YMgNS (space group No. 166)
functional: r2SCAN
remark: doubtful: it includes the strain energy of another functional's geometry
E_f: -1.4 eV atom⁻¹

MgTa2Ti (space group No. 123)
functional: r2SCAN
E_f: 0.2 eV atom⁻¹

Cs3PS3 (space group No. 160), +1.5% [1-100] uniaxial strain
functional: LDA
calculated lowest direct bandgap: 2.327 eV

RbO2Cl (space group No. 63), biaxial ε_∥ = +1%, (001) plane
functional: PBEsol
cell volume per atom: 20 Å³/atom

ZrTiN2 (space group P-6m2)
functional: OFR2
near-Fermi-level density of states (DOS, window half-width ≈ 0.2 eV): 0.286 states/eV per atom
average Fermi velocity: 4.137 10⁵ m/s

CuIrSiS4 (space group No. 74)
functional: HSE06
calculated lowest direct bandgap: 2.059 eV

RbAg3Te2 (space group No. 164), biaxial ε_∥ = +1.6%, (0001) plane
functional: RS-DDH
calculated energy gap: 2.9 eV

ordered CdS0.25Se0.5Te0.25 (space group No. 38)
functional: r2SCAN
lowest q = 0 optical phonon frequency ν_opt (minus sign if imaginary): 28.46 cm⁻¹
κ_l,avg (300 K): 4.451 W/m·K
average κ_L at 300 K (isotopically pure): 4.511 W/m·K

LaSi (space group No. 62), in the ZrSi lattice
functional: OFR2
near-Fermi-level density of states (DOS, window half-width ≈ 0.2 eV): 0.699 states/eV per atom

Au2ZnGeTe2Se2 (space group P1)
functional: HSE06
calculated energy gap: 1.8 eV

Pd8Zn (space group No. 139)
functional: PET-MAD-S 1.6 (machine-learned potential)
remark: without LO-TO splitting
maximum zone-center phonon frequency (no LO-TO splitting): 202 cm⁻¹

wurtzite MgTe (space group No. 186), -3% [11-20] uniaxial strain
functional: r2SCAN
cell volume per atom: 33 Å³/atom
experiment: unstrained MgTe (P63mc): volume = 33.00 Å³/atom (diffraction)

SrPt3Ga2 (space group No. 191)
functional: PBEsol
E_f: -0.9 eV atom⁻¹

SrMgTaPt2 (space group No. 119)
functional: PBEsol
lowest q = 0 optical phonon frequency ν_opt (minus sign if imaginary): 98.06 cm⁻¹
phonon-limited in-plane resistivity ρ_ab at 300 K: 130.6 μΩ cm
phonon resistivity ρ_ph parallel to c at T = 300 K: 175.0 μΩ cm
electron-phonon coupling strength λ: 0.982
electron mean free path (EMFP) at 300 K: 1.760 nm

SnSi6C (space group No. 111)
functional: GFN1-xTB (tight binding)
remark: without LO-TO splitting
maximum zone-center phonon frequency (no LO-TO splitting): 472 cm⁻¹

La2CuAl3 (space group No. 156)
functional: PBEsol
near-Fermi-level density of states (DOS, window half-width ≈ 0.2 eV): 0.717 states/eV per atom
G_Hill: 35.10 GPa
Young's modulus (Voigt–Reuss–Hill average): 88.00 GPa
C11: 139.3 GPa
C12: 41.65 GPa
C13: 49.68 GPa

Cs2KMoF6 (space group No. 225)
functional: HSE06
maximum site-projected spin moment: 1.994 μB

RbBa2AgBr6 (space group No. 146)
functional: MACE-MPA-0 (machine-learned potential)
C44: 4.13 GPa
Poisson's ratio (Voigt–Reuss–Hill average): 0.406
longitudinal acoustic velocity (polycrystalline average): 2.350 km/s
transverse sound velocity v_t of the polycrystalline aggregate: 0.935 km/s
Debye characteristic temperature from elastic data: 90.96 K

SnGeS4 (space group P-42c)
functional: LDA
cell volume per atom: 23 Å³/atom

Ti7Ge (space group Pm-3)
functional: PBEsol
bulk modulus K: 120 GPa

GaAu2Cu9 (space group No. 164)
functional: r²SCAN+SOC
cell volume per atom: 13 Å³/atom

ZnTlAlSe3Te (space group No. 1), (001) plane strained biaxially by -1.5%, remaining dimensions unchanged
functional: evGW@r²SCAN
calculated lowest direct bandgap: 1.542 eV

MgGeAsP (space group No. 24)
functional: PBEsol
E_f: -0.3 eV atom⁻¹

YInSe2 (space group R-3m)
functional: PET-OMat-S (machine-learned potential)
cell volume per atom: 29 Å³/atom

Ba4ZrSnO8 (space group No. 65)
functional: SCAN+rVV10
remark: doubtful
directional harmonic mean hole mass ⟨1/m_h*⟩⁻¹: 1.993 m₀

C49 HfGe2, biaxial ε_∥ = -1.5%, (010) plane
functional: PBEsol
cell volume per atom: 17 Å³/atom
experiment: unstrained HfGe2 (Cmcm): volume = 18.03 Å³/atom (diffraction)

NaTaN2 (space group No. 166), under 7.5 GPa
functional: HSE06@PBE
calculated lowest direct bandgap: 3.200 eV

AuCu (space group No. 187)
functional: r2SCAN
near-Fermi-level density of states (DOS, window half-width ≈ 0.2 eV): 0.297 states/eV per atom
average Fermi velocity: 11.48 10⁵ m/s
Drude plasma energy ħω_p averaged over directions: 8.470 eV
intraband plasma energy for polarisation parallel to the basal plane: 8.407 eV
ħω_p,c: 8.593 eV
direction-averaged ρλ: 8.205 10⁻¹⁶ Ω m²

YSc4InN6 (space group Pm)
functional: r2SCAN
E_f: -1.7 eV atom⁻¹

Al3NPAs (space group No. 44), under 5 GPa
functional: r2SCAN
remark: without LO-TO splitting
maximum zone-center phonon frequency (no LO-TO splitting): 552 cm⁻¹

Sc6CoO12 (space group No. 148)
functional: HSE06
E_f: -2.9 eV atom⁻¹

Ag3HF2 (space group No. 164)
functional: MS0
cell volume per atom: 13 Å³/atom